| crystal | space group | system | theory | remark | highest zone-center phonon [cm-1] | observed |
|---|---|---|---|---|---|---|
| NbSe2Br2 | P-1 | - | rVV10 | without LO-TO splitting | 321 | - |
| AlB2-type TaB2 | P6/mmm | -1.2% biaxial strain in the (10-10) plane | PET-MAD-S 1.6 (machine-learned potential) | without LO-TO splitting | 865 | - |
| MgLa2SnO6 | R-3 | - | LDA | without LO-TO splitting | 688 | MgLa2SnO6 (P21/c): highest zone-centre phonon = 668.6 cm⁻¹ (powder, Raman) |
| In2AlPSb2 | I-4m2 | - | PBEsol | without LO-TO splitting | 326 | - |